Computed values

When a sheet of HfZrS4 [P2/m] (3 layers) is calculated with PBE+D3(BJ), the VBM depth below vacuum is 6.33 eV.
When NbMo$_2$ [P$\bar{3}$m1] is calculated with PET-OMAD-S (machine-learned potential), the formation energy from the elements is -0.07 eV/atom.
We ran LDA on a freestanding sheet of 4Hb-TaSe$_2$ [P6$_3$/mmc] (4 monolayers) (remark: doubtful) and found that its WF is 5.69 eV.
When a (110)-oriented CsCl-type KCl surface (d$_{slab}$ = 13.6 Å) is calculated with GGA-PBE, the VBM depth below vacuum is 5.57 eV. Experimentally, KCl (Fm-3m) has an ionisation energy of 8.6 eV (slow-electron absorption).
We ran GGA-PBE on a (11$\bar{2}$0)-oriented K$_4$ZnP$_2$ surface [R$\bar{3}$m] (d$_{slab}$ = 14.2 Å) and found that its CBM depth below vacuum is 2.31 eV.
When a (11$\bar{2}$0)-oriented Ga$_2$AsSb surface [P3m1] (d$_{slab}$ = 8.4 Å) is calculated with GGA-PBE, the CBM depth below vacuum is 3.84 eV.
We ran PET-OMat-S (machine-learned potential) on a (11$\bar{2}$0)-oriented Ga$_4$AlAs$_5$ surface [R3m] (d$_{slab}$ = 6.1 Å) and found that its γ$_{surf}$ is 0.62 J/m^2.
We ran HSE on a freestanding sheet of Ga$_6$Te$_4$SeS and found that its calculated E$_g$ is 2.42 eV.
When a (100)-oriented B27 TiSi surface (d$_{slab}$ = 6.5 Å) is calculated with GGA-PBE (remark: doubtful), the electronic DOS in a window of about ±0.2 eV centered on the Fermi energy is 0.589 states/eV per atom.
When Hf$_4$ZrN$_5$ [Immm] is calculated with GGA-PBEsol, the electronic DOS in a window of about ±0.2 eV centered on the Fermi energy is 0.294 states/eV per atom.
We ran GGA-PBE on a F atom occupying an O lattice site (site 1 of 5) in W$_3$MoO$_{12}$ [Amm2] (site fraction 1/24) and found that its a-axis lattice constant is 5.350 Å, its unit-cell parameter b is 10.70 Å and its volumetric strain based on volume per atom is -0.951 %.
When a neutral Sn vacancy in antifluorite Mg2Sn [Fm-3m] (24-atom cell, Mg-rich) is calculated with r2SCAN+SOC (remark: doubtful: it includes the strain energy of another functional's geometry), the formation enthalpy is 1.81 eV.
When a freestanding sheet of In$_2$SeS [R3m] (3 monolayers) is calculated with PBE+D3(BJ), the calculated E$_g$ is 0.94 eV.
We ran GGA-PBEsol on Hf$_2$Ti$_5$IrSi$_8$ [Pm] and found that its a-axis lattice constant is 6.400 Å, its unit-cell parameter b is 3.722 Å and its c is 10.00 Å.
We ran GGA-PBE on YInP2 [R-3m] and found that its a-axis lattice constant is 4.001 Å, its c is 19.09 Å, its D$_{calc}$ is 5.001 g/cm^3, its ⟨d$_{NN}$⟩ is 2.790 Å and its min. internuclear distance is 2.775 Å.
We ran GGA-PBE on a neutral C-on-Si antisite in SnSi2C3 [Imm2] (30-atom cell) and found that its mean outward NN displacement Δr around the defect is -0.233 Å and its maximum atomic displacement in the host lattice is 0.244 Å.
We ran GGA-PBEsol on a (100)-oriented HfZr$_2$N$_3$ surface [C2/m] (d$_{slab}$ = 13.7 Å) and found that its electronic DOS in a window of about ±0.2 eV centered on the Fermi energy is 0.338 states/eV per atom.
When WS$_2$ [P6$_3$/mmc] is calculated with PBE+D3(BJ), the volume is 17.4 Å3/atom. Experimentally, it has a volume of 17.68 Å³/atom (diffraction).
When a (11$\bar{2}$0)-oriented TaNbN surface [P3m1] (d$_{slab}$ = 4.6 Å) is calculated with AM05, the WF is 3.04 eV.
When a Bi atom occupying a Ge lattice site in GeSi$_2$O$_6$ [C2] (site fraction 1/4) is calculated with r²SCAN, the total spin magnetic moment of the cell is 1 μB and the largest local magnetic moment (spin contribution) is 0.158 μB.
We ran optB88-vdW on a freestanding sheet of HfVS$_4$ [P2/m] (number of layers: 1) (remark: doubtful: it includes the strain energy of another functional's geometry) and found that its formation energy from the elements is -1.27 eV/atom.
When YInSi2O7 [C2] is calculated with GGA-PBE, the hole effective mass m$_h$* harmonically averaged over directions is 2.431 m_0.
When SnPbS$_2$ [P4/mmm] is calculated with PET-OMAD-S (machine-learned potential), the volume is 24.7 Å3/atom.
We ran PET-MAD-S 1.6 (machine-learned potential) on the (10-10) surface of Ga3PAs2 [P63mc] (6.8 Å film) and found that its γ$_{surf}$ is 0.62 J/m^2.
When a freestanding sheet of TaWS$_4$ [Cm] (2 monolayers) is calculated with PBE+D3(BJ), the WF is 5.66 eV.
We ran r2SCAN+D3(BJ) on the (010) surface of VNbO4 [P21/c] (9.4 Å film) and found that its WF is 5.60 eV.
We ran GGA-PBEsol on the (010) surface of TiTaSi4 [P2/c] (8.6 Å film) and found that its WF is 4.24 eV.
When the (100) surface of MgPb [Pmma] (10.7 Å film) is calculated with LDA (remark: doubtful: it includes the strain energy of another functional's geometry), the γ$_{surf}$ is 0.54 J/m^2.
We ran SevenNet-0 (machine-learned potential) on SrTi2B2O7 [R32] and found that its volume is 16.2 Å3/atom.
We ran PBE+D3(BJ) on the (11-20) surface of rhombohedral Al4C3 [R-3m] (8.3 Å film) and found that its VBM depth below vacuum is 4.77 eV.
We ran r²SCAN on a neutral B interstitial in CrB-type TaB (28-atom supercell) and found that its electronic DOS in a window of about ±0.4 eV centered on the Fermi energy is 0.217 states/eV per atom.
We ran GGA-PBEsol on Al$_4$Sb$_3$As [P$\bar{4}$3m] and found that its a-axis lattice constant is 6.047 Å.